Formula & Symmetry & System & lab value & Method & Remark & Static εr \\
\hline
ilmenite-type ZnTiO3 & - & uniaxial [0001] strain of +2.25%, laterally clamped & unstrained ZnTiO3 (R-3): static permittivity 21 (ceramic, at microwave frequency) & r²SCAN+D3(BJ)-ATM & - & 26 \\
ScGaCu2O4 & P-3m1 & 1 + 1 superlattice & - & DFT-PBEsol & - & 12 \\
HP-Bi2O3 & - & - & Bi2O3 (P21/c): static permittivity 18.2 (298 K, at 2 MHz) & DFT-r2SCAN & - & 39 \\
NaAgCdSnS4 & I-4 & - & - & DFT-r2SCAN & - & 8 \\
KAuO2 & Cmcm & +1.5% biaxial strain in the (001) plane, other dimensions held & - & DFT-PBEsol & - & 7 \\
Cs4AuCuAs2 & C2/m & at 6 GPa & - & DFT-PBEsol & doubtful & 14 \\
CdAl2S4 & P-42m & - & - & DFT-PBEsol & - & 8 \\
CsRbAuSb & P2_1/m & cell parameters taken from CsRbAgSb & - & DFT-PBEsol & doubtful & 14 \\
K2Li2TiSe4 & C222 & - & - & DFT-r2SCAN & - & 11 \\
K2LaYO4 & P2/m & - & - & r²SCAN+D3(BJ) & - & 15 \\
YCuOS & P4/nmm & at 5 GPa & - & DFT-r2SCAN & - & 17 \\
CdTiO3 & Cmc2_1 & cell parameters taken from ZnTiO3 & unstrained CdTiO3 (orthorhombic distorted perovskite, Pnma): static permittivity 250 (298 K) & DFT-r2SCAN & doubtful: two programs disagree under PBEsol & 64 \\
MgY2HfO6 & R-3 & - & - & DFT-PBEsol & - & 18 \\
Ge2N2O & Cmc2_1 & +3% uniaxial deformation along [010] & - & DFT-PBEsol & - & 8 \\
rutile GeO2 & - & -0.75% equibiaxial strain in (110) & unstrained GeO2 (P42/mnm): static permittivity 14.5 (single crystal, in the basal plane, infrared reflectance) & DFT-PBEsol & - & 14 \\
Cs2HSeI & P2_1/m & - & - & DFT-PBEsol & - & 6 \\
Ca2MgN6C6O6 & R-3 & - & - & DFT-PBEsol & - & 11 \\
CaSnF6 & P312 & - & - & DFT-PBEsol & - & 6 \\
Cd2Si2P3Bi & C2 & - & - & DFT-r2SCAN & doubtful & 15 \\
Sr4OSe3 & R-3m & - & - & DFT-PBEsol & doubtful: differences from other cells or methods may come from unequal k-meshes, smearings or other settings & 25 \\
PdTl2F6 & Fm-3m & -0.75% uniaxial deformation along [110] & - & DFT-PBEsol & - & 16 \\
CsGaH4 & F-43m & - & - & DFT-PBEsol & - & 5 \\
SrO3 & Aea2 & under 5 GPa & - & DFT-r2SCAN & - & 8 \\
ZrGeO4 & I41/a & +4.5% biaxial strain in the (001) plane & - & DFT-PBEsol & - & 21 \\
Al2NP & Pmc2_1 & - & - & DFT-PBEsol & doubtful & 12 \\
FrCsAgGaCl6 & F-43m & - & - & DFT-PBEsol & doubtful & 10 \\
Na2CdSnS4 & I-4 & shear strain of +2.25% between the [110] and [001] directions & - & DFT-PBEsol & - & 8 \\
BaSiO3 & R-3m & -1.2% biaxial strain in the (11-20) plane & unstrained BaSiO3 (P212121): static permittivity 11.1 (polycrystal, 92.4% dense, Hakki-Coleman resonator) & DFT-PBEsol & - & 17 \\
Ca4PCl5 & C2/m & +2% uniaxial strain along [100], other dimensions held & - & DFT-PBEsol & - & 8 \\
MgPo & F-43m & - & - & DFT-PBEsol & doubtful & 10 \\
BaZnO2 & Cmcm & +2% biaxial strain in the (010) plane & - & DFT-PBEsol & - & 21 \\
Cs2TiCl6 & Fm-3m & - & - & DFT-PBEsol & - & 7 \\